Calculated properties

| crystal | space group | case | theory | volume [Å³ per atom] | observed |
|---|---|---|---|---|---|
| B1 PbSe | - | - | rVV10 | 30.5 | volume = 28.71 Å³/atom (diffraction) |
| monoclinic GaAcLi2Se3S | Cm, #8 | - | PBEsol | 22.5 | - |
| Ag2Al5 | C2/m | - | r2SCAN | 16.5 | - |
| monoclinic RbH2PO3S | Cm, #8 | - | MS0 | 15.7 | - |
| tetragonal BiGa2Sb | P-4m2, #115 | - | PBEsol | 30.1 | - |
| tetragonal PtCo2Ti | P4/mmm, #123 | - | SevenNet-l3i5 (machine-learned potential) | 13.1 | - |
| monoclinic CoAsO4 | C2/m, #12 | at 4 GPa | LDA | 9.3 | - |
| orthorhombic GaInPAs | P2221, #17 | - | LDA | 23.4 | - |
| tetragonal B2NP | P-4m2, #115 | at 6 GPa | LAK | 8.5 | - |
| tetragonal CaCu2SiSe4 | I-42m, #121 | - | optB88-vdW | 23.6 | - |
| Ti4MoPd | P4/mmm | - | MACE-MPA-0 (machine-learned potential) | 16.1 | - |
| cubic VTaSc6O2 | Fm-3m, #225 | - | r2SCAN | 17.4 | - |